Ge3Si7 in R3m / Tersoff (force field) (remark: without LO-TO splitting) / highest zone-center phonon frequency: 524 cm-1; vs observed: Ge3Si7 (alloy, Fd-3m): highest zone-centre phonon = 499 cm⁻¹ (film, Raman)
PbGe3O8 in Cmmm / HSE / calculated band gap: 2.06 eV
NiCu in Pm-3m, no. 221 / WC / volume: 10.9 Å³/atom
CaMnGeO5 in C2/c, no. 15 / PBE+U / formation energy: -2.40 eV/atom